Calculated properties

## Ag2BiCu4O8 [Cmmm]
DFT (r2SCAN) results
V/N: 12.9 Å^3/atom

## Pt3Ga2GeSi3 [Pcca]
DFT (r2SCAN) results
V/N: 16.3 Å^3/atom

## ordered K₀.₁₂₅Na₀.₈₇₅CO₂ [P1]
r2SCAN+rVV10 results
V/N: 11.8 Å^3/atom

## ordered Ge₅.₅Si₆.₅AsS₂₆ [P1]
r2SCANh results
V/N: 23.3 Å^3/atom

## Co10AlB3 [Fm-3m]
DFT (r2SCAN) results
V/N: 9.9 Å^3/atom

## RbSi₁₁P₃ [P2/m]
r2SCAN+rVV10 results
V/N: 22.1 Å^3/atom

## Co₃CrTi₂Sb₃ [Imm2]
DFT-PBEsol results
V/N: 16.2 Å^3/atom

## Mo₇NbGe₄Si₁₂ [P4/mmm]
DFT (r2SCAN) results
V/N: 13.9 Å^3/atom

## PaYO₄ [I4₁/amd]
DFT (r2SCAN) results
V/N: 12.9 Å^3/atom

## Mg3ZnO4 [I-43m]
DFT (r2SCAN) results
V/N: 9.4 Å^3/atom

## HgTa₁₄Te₂Se₂ [P4̄m2]
r2SCAN+rVV10 results
V/N: 21.1 Å^3/atom

## LiBaLaWO6 [P31c]
hybrid DFT (HSE06) results
V/N: 14.0 Å^3/atom

## Pd₃Li₂B [P4₃32]
DFT (r2SCAN) results
V/N: 12.9 Å^3/atom
experiment: volume = 12.83 Å³/atom (diffraction)

## Al₂Te₂Se [Cc]
r2SCAN+rVV10 results
V/N: 29.9 Å^3/atom

## InSmSrSeS₃ [Pnma]
r2SCAN+rVV10 results
V/N: 23.9 Å^3/atom

## Sc₁₄K₄Se₂₁ [C2/m]
DFT (LDA) results
V/N: 23.9 Å^3/atom

## MgIrSi [Pnma]
DFT (r2SCAN) results
V/N: 15.4 Å^3/atom

## Y₂₂La₄NaN₂₆ [P4/mmm], ISPIN = 1
DFT (r2SCAN) results
V/N: 16.4 Å^3/atom

## WTeO6 [Pn-3]
r2SCAN+U+rVV10 results
V/N: 12.3 Å^3/atom

## PtTb₆CaI₁₂ [R3̄]
r2SCAN+rVV10 results
V/N: 37.2 Å^3/atom

## RuTm [Pm3̄m]
DFT (r2SCAN) results
V/N: 18.4 Å^3/atom

## Au₂SiS₃ [C222]
r2SCAN+rVV10 results
V/N: 23.8 Å^3/atom

## delafossite InCuO₂
r2SCAN+rVV10 results
V/N: 13.5 Å^3/atom
experiment: volume = 13.60 Å³/atom (diffraction)

## ordered Zn₂Ga₀.₅Al₀.₅AsSe₂ [C222]
DFT (r2SCAN) results
V/N: 22.8 Å^3/atom

## Ga₃Fe₉Ti₄ [Pm3̄m]
DFT (r2SCAN) results
V/N: 13.2 Å^3/atom

## PoO₂ [Fm3̄m]
DFT (r2SCAN) results
V/N: 13.5 Å^3/atom
experiment: volume = 14.93 Å³/atom (diffraction)

## ZnSmAsO [R3̄m]
hybrid DFT (HSE06) results
V/N: 18.3 Å^3/atom

## ordered GeSe₀.₇₅S₀.₂₅ [Pmn2₁]
DFT (r2SCAN) results
V/N: 23.1 Å^3/atom

## Zr₂SrON₂ [P3̄m1]
DFT (r2SCAN) results
V/N: 13.7 Å^3/atom

## ZnTl₂Te₂ [P4₂/mcm]
r2SCAN+rVV10 results
V/N: 32.9 Å^3/atom

## Zn₁₇Cd₁₈BaSe₃₆ [I4̄2m]
HSEsol results
V/N: 25.5 Å^3/atom

## Mo₁₆Ta₁₈BaAs₄ [P4/mmm]
r2SCAN+rVV10 results
V/N: 17.7 Å^3/atom